Simulation summary

formula, space group, case, experiment, functional, remark, E_vac − EF [eV]
Cu3Au-type MnNi3, -, "(111) facet, 8.2 Å slab", -, revPBE, -, 4.6
monoclinic CrAlB3, "Cm, no. 8", "(010) facet, 8.8 Å slab", -, DFT (r2SCAN), doubtful, 4.4
MnP-type PdGe, Pnma, "(001) surface, 6.2 Å film", -, r2SCAN+D3(BJ)-ATM, -, 4.4
hexagonal HfMoN2, "P-6m2, no. 187", "(11-20) facet, 7.3 Å slab", -, DFT (PBE), -, 3.6
tetragonal tantalum disilicide, "I4/mmm, no. 139", "(001) facet, 16.3 Å slab", TaSi2 (P6222): work function = 4.71 eV (298 K), DFT (r2SCAN), -, 4.2
orthorhombic PtNiGe2, "Pmn21, no. 31", "(100) facet, 3.6 Å slab", -, DFT (PBEsol), -, 4.6
orthorhombic tungsten diphosphide, -, "(010) facet, 11.2 Å slab", -, DFT (PBE), -, 4.9
orthorhombic PdNiGe2, "Pmn21, no. 31", "(100) facet, 3.5 Å slab", -, DFT-LDA, -, 5.0
Co2NiSi6, I4/mmm, "(100) surface, 5.6 Å film", -, DFT (PBE), -, 4.9
tetragonal dizirconium silicide, "I4/mcm, no. 140", "(101) facet, 4.1 Å slab", -, RPBE, -, 3.3
α-titanium, -, "(10-10) facet, 15.1 Å slab", Ti (P63/mmc): work function = 4.33 eV, DFT (PBEsol), -, 4.0
hexagonal SrAlSi, "P-6m2, no. 187", "(11-20) facet, 6.4 Å slab", -, DFT (PBEsol), doubtful, 3.7
trigonal Li5Al4, "P-3m1, no. 164", "(10-10) facet, 7.7 Å slab", -, PBE+D3(BJ), -, 3.4
hexagonal tantalum mononitride, "P63/mmc, no. 194", "(10-10) facet, 7.6 Å slab", "TaN (phase not stated): work function = 4.3 eV (film, approximate, gate metal)", DFT-LDA, -, 4.6
tetragonal Ta2NbC3, "I4/mmm, no. 139", "(001) facet, 20.0 Å slab", -, DFT (PBE), -, 3.8
Sn3SSe3Te2, -, "As incorporated on the Se sublattice (site 3 of 3) in a sheet, 11.1% As substitution", -, DFT (PBEsol), "doubtful: the k-mesh, or the interpolation on it, may be too coarse", 5.4
alpha-chromium metal, -, "(001) facet, 9.9 Å slab", Cr (Im-3m): work function = 4.51 eV (mean of several measurements), DFT (PBEsol), doubtful, 4.2
MoNi, -, "(101) film, about 11 Å thick ({111} on the underlying cubic axes), with Pt for the outermost Ni", -, DFT (PBEsol), -, 5.2
rhombohedral NbSTe, "R3m, no. 160", "2D sheet, 1 layer thick", -, optB86b-vdW, doubtful, 5.1
tetragonal MoGeSi, "I4mm, no. 107", "(100) facet, 6.6 Å slab", -, optB88-vdW, -, 4.8
orthorhombic MnNiP, "Pnma, no. 62", "(010) facet, 3.4 Å slab", -, DFT-LDA, -, 4.5
magnesium silicide, -, "(110) surface slab, ~11 Å thick, outermost Mg replaced by Ca", -, SCAN, -, 2.7
Fe2P-type Pt2Ge, -, "(10-10) facet, 5.9 Å slab", -, DFT (PBE), -, 5.0
monoclinic ZrTiSi2, "P21/m, no. 11", "(010) facet, 3.7 Å slab", -, DFT (PBE), -, 4.0
HfWO4, -, "(010) surface slab, t_film ≈ 10 Å, surface ∥ parent {110}_tet", -, WC, -, 3.6
RhNiAl2, P4/mmm, "(110) surface, 8.3 Å film", -, r2SCAN+rVV10, -, 4.9
monoclinic TiSiGe, "P2/c, no. 13", "(001) facet, 4.2 Å slab", -, DFT (PBEsol), -, 3.9
metallic rhodium, -, "(311) surface slab, ~11 Å thick, outermost Rh replaced by Co", -, DFT (PBE), -, 4.5
hexagonal titanium monoselenide, "P63/mmc, no. 194", "(10-10) facet, 8.7 Å slab", -, DFT (PBEsol), -, 3.9
monoclinic TaNbS2Se2, "C2/m, no. 12", "2D sheet, N = 2 layers", -, PBE+D3(BJ), -, 5.0
monoclinic CrTaN2, "Cm, no. 8", "(010) facet, 6.2 Å slab", -, DFT-LDA, not the ground state, 3.8
trigonal Zr2NbC2N, "P-3m1, no. 164", "(10-10) facet, 5.6 Å slab", -, r2SCAN+SOC, -, 3.8